## α-AgGaO2 (space group R-3m, No. 166), biaxial ε∥ = -2%, (0001) plane
LAK results
atomic volume: 12.1 Å3/atom
experiment: unstrained AgGaO2 (Pna21): volume = 13.59 Å³/atom (293 K, diffraction)

## HfS3 (space group P21/m, No. 11)
DD-PBE0 results
theoretical smallest valence-to-conduction band gap at the same k-point: 1.949 eV
experiment: HfS3 (monoclinic ZrSe3-type, P21/m): smallest direct gap = 2.3 eV (nanostructure, UV-vis-NIR absorption)

## Ba4MgIn (space group P4/mmm, No. 123)
WC+SOC results
remark: doubtful
average DOS within approximately ±0.2 eV of the Fermi level: 0.840 states/eV per atom

## MgVO3 (space group Cmcm, No. 63), biaxial ε∥ = -0.8%, (100) plane
HISS results
highest spin magnetic moment among all atomic sites: 0.779 μB
total energy per atom referenced to zero strain: 1.648 meV per atom
⟨σ∥⟩ (tension positive): -2.434 GPa

## CsRbCa2AsSb (space group P4mm, No. 99)
vdW-DF2 results
atomic volume: 41.4 Å3/atom

## Zr2PbAsTe2 (space group P-4m2, No. 115)
DFT-LDA results
average DOS within approximately ±0.2 eV of the Fermi level: 0.378 states/eV per atom

## MgCdZn3S5 (space group R3m, No. 160), uniaxial strain ε = -1% along [1-100]
r²SCAN results
atomic volume: 21.2 Å3/atom

## Al3BP3Sb (space group Amm2)
TASK results
hole effective mass (harmonic mean over directions): 0.268 m_e

## Mg4SSe2Te (space group P-4m2, No. 115), uniaxial strain ε = -1.6% along [110]
r²SCAN results
static k value: 6.9

## NiAu4Cd (space group P4/mmm)
r2SCAN+rVV10 results
ΔEf: -0.03 eV atom⁻¹

## Zr2InC (space group R-3m, No. 166)
r²SCAN results
theoretical band gap Eg: 0.00 eV

## VWRhPd (space group Pmmm, No. 47)
mBEEF results
atomic volume: 13.9 Å3/atom

## RhCu2In (space group P4/mmm, No. 123), +2.4% strain along [001], no Poisson relaxation
SevenNet-l3i5 (machine-learned potential) results
total energy per atom referenced to zero strain: 3.790 meV per atom
tension-positive uniaxial stress: 3.340 GPa

## Hf2InC (space group R-3m, No. 166)
r²SCAN results
lowest zone-center optical phonon frequency (negative if imaginary): 83.11 cm-1

## C15 YbCo2, +3% equibiaxial strain in (001), other strain components zero
DFT-LDA results
remark: 4f moments left out
total magnetic moment per atom: 0.49 μB/atom

## L21 TaCo2Ga, biaxial ε∥ = -3.6%, (001) plane
GGA-PBEsol results
average DOS within approximately ±0.2 eV of the Fermi level: 0.739 states/eV per atom
avg. Fermi velocity vF: 2.492 10⁵ m/s
electron spin polarization in an energy window around EF: 27.88 %
highest spin magnetic moment among all atomic sites: 0.590 μB
total energy per atom referenced to zero strain: 13.75 meV per atom
⟨σ∥⟩ (tension positive): -1.840 GPa

## Rb2HgGeSe4 (space group I-42m, No. 121), biaxial ε∥ = -1%, (100) plane
rSCAN results
total energy per atom referenced to zero strain: 1.291 meV per atom
⟨σ∥⟩ (tension positive): -0.590 GPa

## Sc6Sn2N (space group Fm-3m)
HSEsol results
average DOS within approximately ±0.2 eV of the Fermi level: 0.752 states/eV per atom

## MgZn2Ga3 (space group Cmmm)
r²SCAN results
B0: 66 GPa

## Co3Cu (space group P4/mmm, No. 123)
MS2 results
total magnetic moment per atom: 1.27 μB/atom

## NaLiO (space group F-43m, No. 216)
SOGGA results
lowest zone-center optical phonon frequency (negative if imaginary): 293.6 cm-1

## Mg3TiIr4 (space group P4/mmm, No. 123)
BEEF-vdW results
theoretical band gap Eg: 0.00 eV

## RaAu2Cl6 (space group Immm)
PET-MAD-S 1.6 (machine-learned potential) results
ΔEf: -1.21 eV atom⁻¹

## LuCuCd (space group P63/mmc, No. 194)
HISS results
remark: without LO-TO splitting
ω_max(Γ): 173 cm-1

## SnSi2 (space group I41/amd, No. 141), biaxial ε∥ = -0.75%, (001) plane
r2SCANh results
theoretical band gap Eg: 0.72 eV

## Pt2S3Te (space group P3m1), +1.5% biaxial strain in the (0001) plane
DFT-LDA results
average DOS within approximately ±0.2 eV of the Fermi level: 0.252 states/eV per atom

## In5GaAs6 (space group P31m, No. 157)
GGA-PBEsol results
atomic volume: 27.2 Å3/atom

## Cd2Zn2S3Te (space group R3m)
Stillinger-Weber (force field) results
elastic tensor component C44: 26.21 GPa
Poisson's ratio (Voigt–Reuss–Hill average): 0.327
longitudinal sound velocity vl (polycrystalline): 5.068 km/s
speed of sound (shear waves, polycrystal): 2.568 km/s
θD from elastic constants: 296.9 K

## LiAlI4 (space group I-4, No. 82)
GGA-PBEsol results
lowest zone-center optical phonon frequency (negative if imaginary): 28.44 cm-1

## NbMoTe4 (space group P-6m2, No. 187)
rMS-RPBEl results
remark: doubtful: it includes the strain energy of another functional's geometry
ΔEf: -0.36 eV atom⁻¹

## Te4Sb3AsBr4 (space group Cm, No. 8), at the lattice parameters of Te4Sb3AsI4
rVV10 results
remark: without LO-TO splitting
ω_max(Γ): 178 cm-1

## Sr2AuAs (space group Fm-3m, No. 225)
PBEsol on HSE06 bands + SOC results
directionally averaged electron mobility at 300 K: 347.7 cm² V⁻¹ s⁻¹
directionally averaged hole mobility at 300 K: 319.2 cm² V⁻¹ s⁻¹